Computed values

Be4 N4 Th1 (space group Cmmm, #65) / r2SCAN / volume: 10 Å³ per atom
H3 Na1 O4 Ti1 (space group R-3, #148) / HSE06 / volume: 11 Å³ per atom
Gd3Ir (space group Pnma) / r2SCAN / volume: 28 Å³ per atom
ordered Ge<sub>0.5</sub>Si<sub>2.5</sub>N<sub>4</sub> (space group Cc, #9) / r2SCAN / volume: 11 Å³ per atom
Pd12Cu6Al (space group R-3) / r2SCAN / volume: 14 Å³ per atom
CsW4Ni20Cu4Te4 (space group P4/mmm) / r2SCAN+rVV10 / volume: 15 Å³ per atom
Ti8TaW11N20 (space group P4mm) / r2SCAN / volume: 11 Å³ per atom
Na2HfMoO6 (space group P21/c) / r2SCAN / volume: 12 Å³ per atom
Al1 B6 Fe4 (space group Cmmm, #65) / r2SCAN / volume: 8 Å³ per atom
Hf4 O16 Sb1 Zr3 (space group P1, #1) / r2SCAN / volume: 12 Å³ per atom
LaRu2AsN (space group Cmcm) / r2SCAN / volume: 16 Å³ per atom
C2 N1 Ti3 (space group Immm, #71) / r2SCAN / volume: 10 Å³ per atom
Bi3 Sr4 (space group I-43d, #220) / r2SCAN+rVV10 / volume: 37 Å³ per atom [expt.: volume 36.81 Å³/atom (diffraction)]
La12 Na1 O24 Sn2 V1 (space group R-3, #148) / r2SCAN / volume: 17 Å³ per atom
Dy3 Ga3 O12 Sc2 (space group P1, #1) / r2SCAN / volume: 11 Å³ per atom
ordered Ba<sub>1.5</sub>Sr<sub>0.5</sub>Ge (space group Pmc2<sub>1</sub>, #26) / r2SCAN / volume: 38 Å³ per atom
Ca3 P2 (space group R-3c, #167) / r2SCAN / volume: 29 Å³ per atom
B3 Ba2 In2 N3 (space group P321, #150) / r2SCAN / volume: 20 Å³ per atom
Ba2 F1 Fe2 La1 O6 (space group P4/nmm, #129) / r2SCAN+U / volume: 14 Å³ per atom
Al1 Be2 Cu1 Te4 (space group Pmn2<sub>1</sub>, #31) / r2SCAN+rVV10 / volume: 25 Å³ per atom
Cs2 S6 Sc5 (space group R-3m, #166) / r2SCAN+rVV10 / volume: 23 Å³ per atom
Ge2 Ru2 Sr1 (space group I4/mmm, #139) / r2SCAN / volume: 19 Å³ per atom
K2 O5 V2 (space group Pbam, #55) / r2SCAN / volume: 15 Å³ per atom
Al10 Ga1 K1 S24 Zn8 (space group P1, #1) / HSE06 / volume: 22 Å³ per atom
In1 N6 P3 (space group I-42d, #122) / r2SCAN / volume: 12 Å³ per atom
Br2 Mg1 O2 Sr2 (space group I4/mmm, #139) / r2SCAN+rVV10 / volume: 20 Å³ per atom
Co1 Ni2 Si3 (space group Cmmm, #65) / r2SCAN / volume: 12 Å³ per atom
beta-TaON / r2SCAN / volume: 11 Å³ per atom [expt.: volume 10.66 Å³/atom (diffraction)]
skippenite (Bi2TeSe2) (space group R-3m) / r2SCAN+rVV10 / volume: 31 Å³ per atom [expt.: volume 29.43 Å³/atom (diffraction)]
ordered Hg<sub>2</sub>TiTe<sub>1.5</sub>S<sub>0.5</sub> (space group P-3m1, #164) / r2SCAN / volume: 28 Å³ per atom
ScCo2P2 (space group I4/mmm) / r2SCAN / volume: 13 Å³ per atom
Al1 Fe1 Ni6 (space group P4/mmm, #123) / r2SCAN / volume: 11 Å³ per atom